Computed values

## Sr₂Cr₃As₂O₂ [I-4m2], under biaxial strain of -2% in the (001) plane
r2SCAN meta-GGA results
cell length a: 3.970 angstrom
lattice constant c: 19.07 angstrom
theoretical density: 5.667 g/cm³
average nearest-neighbor distance ⟨d_NN⟩: 2.361 angstrom
minimum first-shell coordination distance d_min of O: 1.985 angstrom
maximum first-shell bond length around oxygen: 1.985 angstrom

## magnesium selenide (MgSe) [P4₂/mnm]
r2SCAN meta-GGA results
static ε_r: 6.5

## Hf3InN [Pm-3m]
vdW-DF-cx results
remark: without LO-TO splitting
highest Γ-point phonon frequency: 484 1/cm

## K2AlF5 [P4/mmm]
WC results
mean atomic volume: 16.3 Å³/atom
expt.: volume = 16.45 Å³/atom (diffraction)

## BaY₂Se₃ [P-3m1]
DFT (PBEsol) results
elastic stiffness c33: 101.0 GPa
elastic stiffness c44: 56.57 GPa
Poisson's ratio (Voigt–Reuss–Hill average): 0.283
polycrystalline longitudinal elastic wave velocity v_l: 4.409 km/s
transverse acoustic velocity v_T in polycrystalline form: 2.428 km/s
θ_D from elastic constants: 271.4 K

## aluminium monotelluride (AlTe) [R-3m], under biaxial strain of +1.5% in the (0001) plane
PET-OMat-S+D3(BJ) (machine-learned potential) results
mean atomic volume: 31.1 Å³/atom

## W2Mo2S7Se [P3m1]
rVV10 results
conduction-band effective mass: 0.70 mₑ

## BaZnAl₃ [I-4m2]
DFT-LDA results
E_f: -0.27 eV/atom

## La₃CuSnSe₇ [P6₃], under biaxial strain of +2.4% in the (0001) plane
r2SCAN meta-GGA results
lowest zone-center optical phonon frequency (negative if imaginary): 41.45 1/cm
average high-frequency dielectric constant: 7.889
polarization-averaged long-wavelength refractive index: 2.809

## Hf4GaAlN2 [P-6m2], on the lattice of Ti4GaAlN2
OFR2 results
density of electronic states g(E) within roughly 0.2 eV on either side of the Fermi level: 0.289 states/eV per atom

## Si5C3Ge2 [I-4m2]
HSE06 hybrid DFT results
remark: without LO-TO splitting
highest Γ-point phonon frequency: 748 1/cm

## FeNiF6 [R-3]
DFT (PBEsol) results
remark: without LO-TO splitting
highest Γ-point phonon frequency: 507 1/cm

## InGa₂BAs₄ [Pm]
DFT-LDA results
remark: doubtful: it includes the strain energy of another functional's geometry
E_f: -0.03 eV/atom

## Ti₃NiN [Cmcm]
DFT (PBEsol) results
lowest zone-center optical phonon frequency (negative if imaginary): 143.0 1/cm

## CrSbF6 [R-3]
DD-r²SCANH results
maximum site-projected spin moment: 2.617 Bohr magnetons

## BaBi₂O₆ [P-31m]
DFT-LDA results
conduction-band effective mass: 0.42 mₑ

## InGa₅NP₄As [R3]
r2SCAN meta-GGA results
mean atomic volume: 19.7 Å³/atom

## Sr₂TiGeO₆ [Fm-3m]
DFT (PBEsol) results
mean atomic volume: 11.4 Å³/atom

## KInCl₂ [R-3m]
DFT-LDA results
remark: doubtful: it relaxed to a cell whose proportions differ from the given one's by over 8%
mean atomic volume: 32.6 Å³/atom

## Cs₂TlIrCl₆ [Fm-3m]
MACE-MPA-0 (machine-learned potential) results
isotropic shear modulus μ (Hill approximation): 8.78 GPa
Young's modulus (Voigt–Reuss–Hill average): 23.12 GPa
elastic stiffness c11: 44.85 GPa
elastic stiffness c12: 9.10 GPa
elastic stiffness c44: 5.21 GPa
Poisson's ratio (Voigt–Reuss–Hill average): 0.317

## BaCaSnF₈ [Cm]
PET-MAD-S 1.6 (machine-learned potential) results
isotropic shear modulus μ (Hill approximation): 15.91 GPa
Young's modulus (Voigt–Reuss–Hill average): 43.51 GPa
maximum phonon frequency at Γ (simulation cell): 603.6 1/cm
E_mix (ref. Ca₂SnF₈ and Ba₂SnF₈, both C2/m): 18.71 meV per atom
Poisson's ratio (Voigt–Reuss–Hill average): 0.367
polycrystalline longitudinal elastic wave velocity v_l: 4.233 km/s

## Mg₂Zn₃STe₄ [R3m]
PET-OMAD-S+D3(BJ) (machine-learned potential) results
mean atomic volume: 27.1 Å³/atom

## LaMn₂O₆ [P-31m]
SevenNet-0 (machine-learned potential) results
isotropic shear modulus μ (Hill approximation): 43.39 GPa
Young's modulus (Voigt–Reuss–Hill average): 116.2 GPa
elastic stiffness c11: 201.8 GPa
elastic stiffness c12: 100.8 GPa
elastic stiffness c13: 84.63 GPa
elastic stiffness c33: 151.6 GPa

## SnS2 [R-3m], +4.5% uniaxial strain along [1-100], other dimensions held
r²SCAN+D3(BJ) results
remark: without LO-TO splitting
highest Γ-point phonon frequency: 347 1/cm
expt.: unstrained SnS2 (P-3m1): highest zone-centre phonon = 339 cm⁻¹ (single crystal, room-temperature far-infrared reflectivity)